Computed values

Q: What does HSE06 give for Pb_In in H2InAsO5 in P-1 (sublattice concentration 1/4)?
A: The theoretical maximum gap around the Fermi energy is 2.249 eV and the theoretical energy gap between occupied and unoccupied states is 0.000 eV.

Q: What does optB88-vdW give for a neutral H interstitial in BaMg4In8 in C2/m (26-atom cell)?
A: The near-Fermi-level density of states (DOS, window half-width ≈ 0.4 eV) is 0.387 states/eV per atom.

Q: What does PBEsol give for VZr2N3(010) in Immm (4.5 Å thin film)?
A: The near-Fermi-level density of states (DOS, window half-width ≈ 0.2 eV) is 0.519 states/eV per atom, the spin polarisation near the Fermi level is 22.81 % and the maximum atom-resolved spin moment is 0.987 μ_B.

Task: estimate the AM05 result for Pd_In in wurtzite InAs in P6_3mc (25% Pd-doped).
Answer: theoretical energy gap between occupied and unoccupied states 0.000 eV

Q: What does r2SCAN give for a slab model of the (001) surface of InRuO4 (film thickness ~8 Å, plane indexed on the ordered lattice, Se replacing the outermost O atoms)?
A: The theoretical band-gap energy is 0.00 eV.

Task: estimate the rMS-RPBEl result for Hf_Ti (next to 4 Co, 4 Mo and 6 Ti) in Co3MoTi4 in P4/mmm (sublattice concentration 1/16).
Answer: near-Fermi-level density of states (DOS, window half-width ≈ 0.4 eV) 0.976 states/eV per atom

Q: What does rev-vdW-DF2+U+SOC give for Si substituting for O (next to 4 Gd) in Gd2Sn2O7 in Fd-3m (1 in 28) (remark: doubtful)?
A: The total spin magnetic moment of the cell is 57.63 μ_B, the maximum atom-resolved spin moment is 6.873 μ_B and the maximum on-site orbital magnetic moment (absolute value) is 0.009 μ_B.

Q: What does BEEF-vdW give for Au4CoFe in Pm?
A: The near-Fermi-level density of states (DOS, window half-width ≈ 0.4 eV) is 0.717 states/eV per atom, the spin polarisation near the Fermi level is -59.47 % and the maximum atom-resolved spin moment is 2.967 μ_B.

Q: What does PBEsol give for Fe_Pt (14-fold site) in Ni4Pt3Ge4 in P3m1 (sublattice concentration 1/9) (remark: doubtful)?
A: The ΔE_sub is 0.46 eV.

Task: estimate the MACE-MPA-0 (machine-learned potential) result for Ag2Te2Se in C2/m.
Answer: V/N 27.2 Å³ per atom

Q: What does PBEsol give for Bi substituting for Sc in Sc2AsSe in P63/mmc (6.25% Bi)?
A: The near-Fermi-level density of states (DOS, window half-width ≈ 0.4 eV) is 0.425 states/eV per atom.

Task: estimate the PBEsol result for ReIn6O12 in R-3.
Answer: near-Fermi-level density of states (DOS, window half-width ≈ 0.4 eV) 0.248 states/eV per atom, spin polarisation near the Fermi level 46.64 % and maximum atom-resolved spin moment 0.462 μ_B

Task: estimate the r2SCAN result for ordered Na0.5Li0.5BeP(11-20) in P-3m1 (7.3 Å thin film).
Answer: electron affinity χ 2.93 eV

Q: What does r2SCAN give for Ga4B2P4SbAs in C222?
A: The reciprocal of the direction-averaged inverse hole effective mass is 0.221 m_e and the alloy formation enthalpy from the I-4m2 parent compounds Ga2BP2As and Ga2BP2Sb is 5.896 meV/atom.

Task: estimate the HSE06 result for the (0001) surface of ScAl2Si2 in P-3m1 (12.3 Å film).
Answer: work function φ 4.11 eV

Task: estimate the r2SCAN result for Sn2InPd8(001) in Immm (12.1 Å thin film).
Answer: near-Fermi-level density of states (DOS, window half-width ≈ 0.2 eV) 0.353 states/eV per atom

Q: What does r2SCAN give for PtTa(001) in Cmcm (13.4 Å thin film)?
A: The work function φ is 5.00 eV.

Task: estimate the r2SCAN result for IrCaO4(010) in P2_1/c (5.1 Å thin film).
Answer: maximum atom-resolved spin moment 0.373 μ_B

Q: What does PBEsol give for the (11-20) surface of LaZnPS in R-3m (8.6 Å film)?
A: The VBM depth below vacuum is 4.38 eV.

Task: estimate the r²SCAN-L result for Ta substituting for Zr in Rb2Ag2ZrS2Se2 in C2 (1 in 4) (remark: doubtful: it includes the strain energy of another functional's geometry).
Answer: ΔE_sub 2.71 eV

Task: estimate the HLE16 result for ordered Hg0.25Mg0.5Cd0.25Te in Cm.
Answer: reciprocal of the direction-averaged inverse hole effective mass 0.342 m_e

Task: estimate the vdW-DF-cx result for AlFeRuTi in F-43m.
Answer: near-Fermi-level density of states (DOS, window half-width ≈ 0.4 eV) 0.968 states/eV per atom, spin polarisation near the Fermi level -39.62 % and maximum atom-resolved spin moment 0.758 μ_B

Q: What does rVV10 give for an ultrathin sheet of Bi2OS2 in C2/m (1L)?
A: The cleavage energy E_cl is 0.49 J/m2.

Q: What does BEEF-vdW give for v_Ba⁰ (site 2 of 2) in TlBa2KI6 in R3 (30-site supercell, all Δμ = 0 relative to the elemental phases) (remark: doubtful: it includes the strain energy of another functional's geometry)?
A: The defect formation energy is 6.51 eV.

When Bi2MgO6 (P42/mnm) is measured, the optical gap is 1.8 eV (at an unstated temperature, on a degenerate n-type polycrystal).
Task: estimate the PBE0-1/3 result for Co_Bi in Bi2MgO6 in P4_2/mnm (sublattice concentration 1/8).
Answer: theoretical maximum gap around the Fermi energy 1.872 eV, theoretical energy gap between occupied and unoccupied states 1.872 eV, total spin magnetic moment of the cell 2 μ_B and maximum atom-resolved spin moment 2.098 μ_B

Q: What does r2SCAN give for SnPbO3(11-20) in R-3 (8.2 Å thin film)?
A: The average nearest-neighbor distance is 2.090 Å, the slab thickness between the outermost nuclei is 7.386 Å and the shortest nearest-neighbor distance is 2.003 Å.

Task: estimate the PBEsol result for Ca5Ge3O in Fmmm.
Answer: near-Fermi-level density of states (DOS, window half-width ≈ 0.4 eV) 0.550 states/eV per atom

Task: estimate the r2SCAN result for v_Rh⁰ in CoRh3 in P6_3/mmc (supercell of 24 atoms).
Answer: near-Fermi-level density of states (DOS, window half-width ≈ 0.4 eV) 1.023 states/eV per atom, spin polarisation near the Fermi level -13.37 %, total spin magnetic moment of the cell 23.43 μ_B and maximum atom-resolved spin moment 2.308 μ_B

Q: What does r²SCAN+rVV10 give for Os substituting for Fe in K2FeC4O4 in Fddd (1 in 4)?
A: The theoretical maximum gap around the Fermi energy is 3.252 eV and the theoretical energy gap between occupied and unoccupied states is 3.252 eV.

Q: What does TM give for YLuO4(010) in Cm (3.6 Å thin film) (remark: doubtful: the run may have ended in a false, metastable or unconverged electronic or spin state)?
A: The electron affinity χ is 2.49 eV.

Task: estimate the r²SCAN+SOC result for neutral K on the Rb site in PdKRb2F6 in No. 87 (30-atom supercell, referenced to the pure elements).
Answer: defect formation energy 0.11 eV

Q: What does optB86b-vdW+SOC give for Ni4Pd3Pt(100) in I4/mmm (3.8 Å thin film)?
A: The near-Fermi-level density of states (DOS, window half-width ≈ 0.2 eV) is 1.805 states/eV per atom, the maximum atom-resolved spin moment is 0.839 μ_B and the maximum on-site orbital magnetic moment (absolute value) is 0.097 μ_B.